First-principles data

According to PET-OMAD-S (machine-learned potential), orthorhombic MgHg₃S₂Se₂ (Cmm2) has an E_f of -0.46 eV per atom. At the r2SCAN level, tetragonal In₂Ni₄Co₂BC (I4/mmm) shows an E_f of -0.08 eV per atom. At the PBEsol level, tetragonal AlGa₄AgSe₈ (P4̄2m) (remark: doubtful) shows a total (electronic + ionic) dielectric constant of 11.6. At the r2SCAN+SOC level, cubic Al₄YSr (F4̄3m) ((110) in-plane biaxial strain of -0.5%) shows a computed E_g of 0.00 eV. At the HSE06 level, tetragonal CaSr₂BN₃ (P4/mmm) (remark: doubtful: it includes the strain energy of another functional's geometry) shows an E_f of -0.99 eV per atom. According to MS-B86bl, tetragonal MnCuAs (P4/nmm) (biaxially strained by -3% in the (001) plane, cell otherwise fixed) (remark: not the ground state) has a magnetic moment per atom of 0.96 μB per atom. At the WC level, cubic In₂Sc₆CN (Fm3̄m) (remark: doubtful: it includes the strain energy of another functional's geometry) shows an energy of mixing ΔE_mix (reference states: Sc₃InN and Sc₃InC, both in space group Pm3̄m) of -9.192 meV/atom. At the SevenNet-l3i5 (machine-learned potential) level, tetragonal Al₃SnGd (I4mm) shows an E_f of -0.27 eV per atom. At the LDA level, rhombohedral CaPdF₆ (R3̄) shows a computed minimum direct band gap of 2.175 eV. In experiments on NaCaAsO4 (Pnma), the volume is 14.32 Å³/atom (173 K, diffraction). At the r2SCAN level, NaCaAsO4 (I-4) shows an average volume per atom of 17.5 A^3/atom. When unstrained Al3Ti (phase not stated) is measured, the band gap is 0 eV (metallic, no gap). According to HSE12s, cubic Al₃Ti (+1% axial strain along [110] at fixed cross-section) has a computed E_g of 0.00 eV. At the r2SCAN level, tetragonal GeSi₃ (P4̄m2) ((001) in-plane biaxial strain of -0.75%) shows an energy relative to the unstrained structure of 1.326 meV/atom and a mean in-plane stress (negative in compression) of -1.328 GPa. According to HSE06, tetragonal ZnCdGeSe₄ (I4̄) has a computed E_g of 1.84 eV. At the r2SCAN+D3(BJ) level, rhombohedral TiCu₂Cl₆ (R3) (remark: without LO-TO splitting) shows a top zone-centre optical mode of 331 cm^-1. According to B3PW91, monoclinic SnBePAs (Cc) has an average volume per atom of 21.0 A^3/atom. According to HSE06, CoPt3Al4 (R3) (at 6 GPa) has a D(E) averaged from about 0.2 eV below to about 0.2 eV above E_F of 0.425 states/eV per atom.